DFT results

At the DFT-PBEsol level, Pb3ZrHf2O9 [Cm, No. 8] (in the Pb3ZrTi2O9 lattice) shows a directionally averaged hole effective mass (harmonic mean) of 0.488 m₀.

According to DFT-PBEsol, MoCr4Zn [F-43m, No. 216] has an electronic density of states near the Fermi level (within about 0.2 eV) of 0.443 states/eV per atom, an isotropic shear modulus μ (Hill approximation) of 106.6 GPa, a modulus of elasticity (Hill average) of 278.3 GPa, an elastic modulus C11 of 362.4 GPa, an elastic modulus C12 of 177.0 GPa and an elastic modulus C44 of 116.9 GPa.

According to DFT-PBEsol, MnCd7SeTe7 [Pmm2, No. 25] has a m_e* of 0.05 m₀.

At the DFT (LDA) level, Ti6NiAl [Pm-3, No. 200] (remark: doubtful: it includes the strain energy of another functional's geometry) shows an E_f of -0.21 eV atom⁻¹.

According to DFT (r2SCAN), Ca2UP2O10 [C2/m] has an E_f of -3.01 eV atom⁻¹.

According to HSE06+D3, C12H18Cd2Cl4N6S2 [P-1, No. 2] has a V/N of 12.2 Å3/atom. In the lab, C12H18Cd2Cl4N6S2 (P-1) shows a volume of 12.17 Å³/atom (150 K, diffraction).

At the DFT-PBEsol level, VCrP8 [C2, No. 5] (in the TiCrP8 lattice) shows an electronic density of states near the Fermi level (within about 0.2 eV) of 0.335 states/eV per atom, a spin polarization near E_F of -7.53 % and a largest single-site spin moment (m_max) of 0.186 μ_B.

According to hybrid DFT (HSE06), Pt2AgAuGa4 [Pm, No. 6] (+2% (010) biaxial strain) has an electronic density of states near the Fermi level (within about 0.2 eV) of 0.204 states/eV per atom and an average in-plane stress (σ_xx + σ_yy)/2 (tensile > 0) of 2.248 GPa.